Simulation summary

| Formula | Space group | System | Theory | Result | lab value |
|---|---|---|---|---|---|
| InGaAl2S6 | Cm | - | PET-OMAD-S (machine-learned potential) | polycrystalline shear modulus in the Voigt-Reuss-Hill approximation 33.05 GPa; modulus of elasticity (Hill average) 84.98 GPa; highest Γ-point phonon frequency of the simulation cell 473.6 cm-1; energy relative to the composition-weighted average of GaAlS3 and InAlS3 in their Cm forms -19.99 meV per atom | - |
| tin monoxide (SnO) | Pmn2_1, orthorhombic | two-dimensional structure, 2 ML | DFT (LDA) | effective mass of electrons 0.38 m₀ | - |
| lithium tetrachlorogallate (LiGaCl4) | C2/m, monoclinic | two-dimensional structure, 3 ML | PBE+D3(BJ) | cleavage energy Ecl 0.21 J/m^2 | - |
| lautite (AsCuS) | - | (100)-oriented surface, 11.3 Å thick | r2SCAN+SOC | IP 4.43 eV | - |
| Ti5Te2Se2 | C2/m | - | DFT-PBEsol | average DOS within approximately ±0.2 eV of the Fermi level 0.710 states/eV per atom | - |
| copper indium diselenide (CuInSe2) | R3m, rhombohedral | (11-20)-oriented surface, 8.3 Å thick | DFT-PBE | surface energy σ 0.26 J/m^2 | - |
| Ge3SiSn2 | Cm, monoclinic | (010)-oriented surface, 6.3 Å film with H-terminated surfaces | DFT-PBEsol | surface energy referenced to the bulk and molecular H2 0.354 J/m^2 | - |
| La2S3Sc | Immm, orthorhombic | - | DFT-PBE | formation energy per atom -2.02 eV/atom | - |
| Br5ClCrTi | - | two-dimensional structure | DFT-PBE | IP 4.96 eV | - |
| AlPt | P4/mmm, tetragonal | (110)-oriented surface, 18.1 Å thick | EAM (force field) | surface energy σ 1.48 J/m^2 | - |
| Ga4InSb5 | R3m, rhombohedral | (11-20)-oriented surface, 6.6 Å thick | DFT-PBEsol | surface energy σ 0.53 J/m^2 | - |
| CCaFKO3 | P-6m2, hexagonal | (11-20)-oriented surface, 12.9 Å thick | DFT-PBE | CBM depth below vacuum 1.78 eV | - |
| cesium triiodide (CsI3) | Pnma, orthorhombic | (001)-oriented surface, 10.1 Å thick | DFT-PBEsol | CBM depth below vacuum 3.97 eV | - |
| CHfN2Ti2 | I4/mmm, tetragonal | - | DFT-PBEsol | formation energy per atom -1.58 eV/atom | - |
| chromium(III) oxychloride (CrOCl) | - | neutral chromium vacancy in a sheet, 24-atom host supercell | DFT (LDA) | computed HOMO-LUMO energy gap ΔEHL 0.000 eV | - |
| SnGe9 | Cm | neutral Ge vacancy (site 8 of 9), 30-atom cell | GFN1-xTB (tight binding) | average DOS within approximately ±0.4 eV of the Fermi level 0.292 states/eV per atom | - |
| GaInSSe | R3m, rhombohedral | two-dimensional structure, 1 ML | PBE+D3(BJ) | cleavage energy Ecl 0.29 J/m^2 | - |
| strontium nitride chloride (Sr2NCl) | R-3m, rhombohedral | neutral chlorine vacancy, biaxially strained by +1% in the (0001) plane, cell of 28 atoms | HSE06@PBE | computed widest band gap in the vicinity of the Fermi level 0.994 eV; computed HOMO-LUMO energy gap ΔEHL 0.909 eV; total spin moment per cell 1 Bohr magnetons; maximum spin magnetic moment on a single atom 0.013 Bohr magnetons | - |
| BaTl2 | P6_3/mmc, hexagonal | (10-10)-oriented surface, 9.1 Å thick | DFT (LDA) | average DOS within approximately ±0.2 eV of the Fermi level 1.048 states/eV per atom | - |
| yttrium niobate (YNbO4) | P2_1, monoclinic | neutral niobium vacancy, vs. pure elements, 24 atoms/cell | SevenNet-l3i5 (machine-learned potential) | formation energy E_f 13.63 eV | - |
| FeNiB2 | Amm2 | neutral B vacancy (site 1 of 2), 24-atom cell | DFT-PBEsol | average DOS within approximately ±0.4 eV of the Fermi level 0.474 states/eV per atom; spin polarisation near the Fermi level -10.12 %; total spin moment per cell 4.006 Bohr magnetons; maximum spin magnetic moment on a single atom 0.715 Bohr magnetons | - |
| strontium hydride (SrH2) | Fm-3m, cubic | - | DFT-r2SCAN | volume per atom 16.6 Å^3/atom | SrH2 (Pnma): volume = 14.93 Å³/atom (293 K, diffraction) |
| bismuth telluride (Bi2Te3) | R-3m, rhombohedral | - | PBE+D3(BJ) | cell length a 4.385 Å; lattice parameter c 30.13 Å; density 7.952 g cm⁻³; ⟨dNN⟩ 3.103 Å; average interlayer spacing 10.04 Å | a = 4.386, c = 30.495 Å (rhombohedral tetradymite, hexagonal setting, diffraction), density = 7.7 g/cm³ (rhombohedral, 293 K) |
| K2NaCl3 | P-3m1 | (11-20) surface, 8.6 Å film | HSE06@PBE | computed minimum direct band gap 5.634 eV | - |